DD-r²SCANH+SOC run on monoclinic Ta₂GaAlO₈ (space group Cm) finished: computed band-gap energy = 6.95 eV
r²SCAN-L run on monoclinic OsRb₂O₂F₄ (space group C2/m), +0.75% shear strain between [010] and [100] finished: computed band-gap energy = 1.43 eV
HSE06 run on monoclinic V₂Hg₂O₇ (space group C2/m) finished: computed band-gap energy = 3.02 eV
r2SCAN run on trigonal Zr₂HfSe₆ (space group P-31m) finished: computed band-gap energy = 0.67 eV
LDA run on trigonal Bi₂Li₅K (space group P3m1) finished: computed band-gap energy = 0.00 eV
HSE06 run on RbK2Nb3O9 (space group P3m1) finished: computed band-gap energy = 3.77 eV
HSE06 run on TaNb2Sb3 (space group Imm2), at 6 GPa finished: computed band-gap energy = 0.00 eV
HSE06 run on orthorhombic Ta₅Sc (space group Cmmm) finished: computed band-gap energy = 0.00 eV
HSE06 run on Cd3PBrI2 (space group Pm), +1.5% uniaxial strain along [010], other dimensions held finished: computed band-gap energy = 2.15 eV
PBEsol run on orthorhombic Be₃HgS₂Se₂ (space group Pmm2) finished: computed band-gap energy = 1.46 eV
DD-RSH-CAM+SOC run on 2H-WSe2 (space group P63/mmc), +6.75% shear strain between [1-100] and [11-20] finished: computed band-gap energy = 1.38 eV; vs measured: unstrained WSe2 (P63/mmc): band gap 1.2 eV (indirect)
HISS run on tetragonal NiNb (space group P4/nmm) finished: computed band-gap energy = 0.00 eV
HSE06 run on kesterite Cu2ZnGeS4 (space group I-4), +1% biaxial strain in the (100) plane finished: computed band-gap energy = 1.97 eV; vs measured: unstrained Cu2ZnGeS4 (I-4): band gap 2.11 eV (10 K, optical transmission)
BEEF-vdW run on orthorhombic PtIrW₂ (space group Cmmm) finished: computed band-gap energy = 0.00 eV
optB88-vdW run on hexagonal Co₅Mn (space group P-62m) (remark: doubtful) finished: computed band-gap energy = 0.00 eV
MN15 run on SrZnCdF6 (space group P312), +2% biaxial strain in the (0001) plane finished: computed band-gap energy = 8.15 eV